First-principles data

We ran r²SCAN on orthorhombic BiTaLi6O8 [#42] (-3% uniaxial strain along [010]) and found that its strain energy is 4.278 meV per atom and its axial stress under uniaxial loading (tensile positive) is -4.803 GPa.
When ScPd2Ga4 [R-3m] is calculated with rVV10, the near-Fermi-level density of states (DOS, window half-width ≈ 0.2 eV) is 0.363 states/eV per atom.
When tetragonal AlIn5P2As4 [#99] (-2% uniaxial strain along [110]) is calculated with PET-OMat-S (machine-learned potential), the mean atomic volume is 23 Å³/atom.
We ran r²SCAN on In2Ga3As5 [Imm2] (+3% biaxial strain in the (001) plane) and found that its strain energy is 13.20 meV per atom and its average in-plane normal stress (+ tensile, − compressive) is 2.774 GPa.
Measurements on unstrained AlAgSe2 (I-42d) find a band gap of 2.7 eV (powder, diffuse reflectance). We ran r2SCAN+rVV10 on orthorhombic AlAgSe2 [#33] (on the lattice of AgAlS2) (remark: doubtful: a control may not isolate what it is meant to, or may not be quite as described) and found that its calculated minimum direct band gap is 2.456 eV.
We ran PET-OMat-S (machine-learned potential) on Heusler Ni2MnSb (+2% uniaxial strain along [001], other dimensions held) and found that its strain energy is 2.214 meV per atom and its axial stress under uniaxial loading (tensile positive) is 2.517 GPa.
When tetragonal ZnHg2CdTe4 [#82] (+1.6% biaxial strain in the (001) plane) is calculated with CAM-B3LYP, the calculated bandgap is 2.8 eV.
When cubic GaAl3Ru4V4Nb4 [#215] is calculated with PET-OMat-S (machine-learned potential), the longitudinal sound velocity v_l (polycrystalline) is 6.220 km s⁻¹, the polycrystalline shear wave velocity is 3.357 km s⁻¹ and the θ_D from elastic constants is 449.5 K.
When monoclinic Al2InAs2Sb [#8] is calculated with r²SCAN, the incompressibility is 62 GPa.
We ran HSE on tetragonal CoPt4CrP [#123] (on the lattice of CrPt4PdP) and found that its calculated bandgap is 0.0 eV.
As measured, InCu3BaS4 (Ama2) has a band gap of 2.02 eV (UV-vis diffuse reflectance). When orthorhombic InCu3BaS4 [#40] is calculated with HSE, the calculated bandgap is 2.1 eV.
We ran HSE06+D3(BJ) on C20Br14N4 [P-1] (at 3 GPa) (remark: doubtful) and found that its hole eff. mass (directional harmonic avg.) is 1.761 m_e.
When cubic GaMnPdHf [#216] is calculated with HSE, the incompressibility is 171 GPa.
We ran SevenNet-l3i5 (machine-learned potential) on rhombohedral NiPd2Si4 [#166] (remark: without LO-TO splitting) and found that its ω_max(Γ) is 371 cm⁻¹.
We ran SOGGA on CrV2WN4 [P-6m2] (+3% uniaxial strain along [0001]) and found that its near-Fermi-level density of states (DOS, window half-width ≈ 0.2 eV) is 0.536 states/eV per atom, its strain energy is 18.90 meV per atom and its axial stress under uniaxial loading (tensile positive) is 23.38 GPa.
We ran mBEEF on AgGaTe2 [R3m] (remark: doubtful: it includes the strain energy of another functional's geometry) and found that its energy relative to the ordered P-4m2 structure is 66.46 meV per atom.
We ran GGA-PBEsol on rhombohedral ZrSi4C5 [#160] (on the lattice of TiSi4C5) (remark: without LO-TO splitting) and found that its ω_max(Γ) is 965 cm⁻¹.
When monoclinic Hg2Ge2PAs3 [#5] (-1% biaxial strain in the (001) plane) is calculated with PET-OMat-S (machine-learned potential), the mean atomic volume is 25 Å³/atom.
We ran TASK on tetragonal EuFCl [#129] (+1% uniaxial strain along [001]) and found that its maximum site-projected spin moment is 6.629 μB.
We ran GGA-PBEsol on cubic SnCuSb [#216] (remark: without LO-TO splitting) and found that its ω_max(Γ) is 117 cm⁻¹.
When trigonal Sb3Ga3N5As [#156] is calculated with r²SCAN, the mean atomic volume is 18 Å³/atom.
We ran TASK on NpRu2Ge2 [I4/mmm] and found that its net spin moment is 0.8 μB/atom.
We ran r²SCAN on tetragonal PdCoSi [#129] and found that its cell length a is 3.546 Å, its c lattice constant is 5.987 Å, its density is 8.532 g/cm^3 and its average nearest-neighbor distance is 2.297 Å.
When Hf5Fe4Ga [P4/mmm] is calculated with LDA, the near-Fermi-level density of states (DOS, window half-width ≈ 0.2 eV) is 0.627 states/eV per atom, the VRH shear modulus G is 55.33 GPa, the aggregate Young's modulus Y (VRH) is 150.5 GPa, the C11 is 282.4 GPa, the C12 is 93.78 GPa and the C13 is 163.2 GPa.
When tetragonal Nb2NiO6 [#113] is calculated with GGA-PBEsol, the maximum site-projected spin moment is 1.518 μB and the energy relative to the ordered Cmmm structure is -39.80 meV per atom.
When tetragonal Co9CrV2 [#123] is calculated with LDA, the near-Fermi-level density of states (DOS, window half-width ≈ 0.4 eV) is 1.112 states/eV per atom.
When orthorhombic MnPtY [#51] is calculated with GGA-PBEsol (remark: not the ground state), the longitudinal sound velocity v_l (polycrystalline) is 4.141 km s⁻¹, the polycrystalline shear wave velocity is 2.051 km s⁻¹ and the θ_D from elastic constants is 257.6 K.
When tetragonal ZrAg2MgSe4 [#82] is calculated with r2SCAN+D3(BJ), the m_e* is 0.87 m_e.
We ran HSEsol on tetragonal PbPd5P [#123] and found that its near-Fermi-level density of states (DOS, window half-width ≈ 0.2 eV) is 0.271 states/eV per atom.
When tetragonal CSe2 [#136] (at 2 GPa) is calculated with vdW-DF3-opt1, the calculated minimum direct band gap is 1.655 eV.
When TiCuNiGa [F-43m] is calculated with GGA-PBEsol, the calculated bandgap is 0.0 eV.
We ran LDA on C6H21GaN3P [Cc] and found that its m_e* is 0.91 m_e.